According to SevenNet-0 (machine-learned potential), Ir5Ni7 in P3m1 has a mean atomic volume of 12.6 A^3/atom.
According to DFT (PBEsol), Lu3Sc3P2As3Sb in Cm has a mean atomic volume of 21.1 A^3/atom.
At the DFT (r2SCAN) level, AgBC4N4 in P-43m (+1.6% biaxial strain in the (001) plane) shows a mean atomic volume of 18.9 A^3/atom.
At the DFT (r2SCAN) level, Ge2TeS3 in C2 (-1% uniaxial strain along [010]) shows a mean atomic volume of 27.3 A^3/atom.
At the DFT (PBEsol) level, YZn4Ga in Cmmm shows a mean atomic volume of 16.6 A^3/atom.
At the DFT-LDA level, WSn2S2Se4 in P3m1 (at 3 GPa) shows a mean atomic volume of 20.5 A^3/atom.
According to DFT (PBEsol), Ag6PNbS8 in P-4m2 has a mean atomic volume of 28.3 A^3/atom.
According to hybrid DFT (HSE06), RbLiH2Br2Cl2 in C2 (+1.2% uniaxial strain along [010]) has a mean atomic volume of 27.1 A^3/atom.
At the DFT (PBEsol) level, LaYO3 (lanthanum yttrium oxide) in R-3 (R-3 order with 61% unlike pairs) shows a mean atomic volume of 15.7 A^3/atom.
According to DFT (PBEsol), Ga3Al2P4Sb in Imm2 (+4.5% biaxial strain in the (001) plane) has a mean atomic volume of 22.7 A^3/atom.
According to HSE06+D3, AgH4WNTe4 in I-4 has a mean atomic volume of 21.7 A^3/atom.
According to DFT (r2SCAN), Mg2V2O7 (magnesium pyrovanadate) in P-1 has a mean atomic volume of 12.0 A^3/atom. Experimentally, it has a volume of 12.13 Å³/atom (diffraction).
According to DFT (PBEsol), K2LiGaF6 in Fm-3m has a mean atomic volume of 12.6 A^3/atom.
According to SevenNet-0 (machine-learned potential), CrRu2Rh6 in C2/m (+1.2% biaxial strain in the (001) plane) has a mean atomic volume of 14.2 A^3/atom.
According to DFT (PBEsol), SrCa3Cu4 in P3m1 has a mean atomic volume of 26.6 A^3/atom.
According to SevenNet-l3i5 (machine-learned potential), MnPdNi in C2/m (at 2.5 GPa) (remark: doubtful: it relaxed to a cell whose proportions differ from the given one's by over 8%) has a mean atomic volume of 12.8 A^3/atom.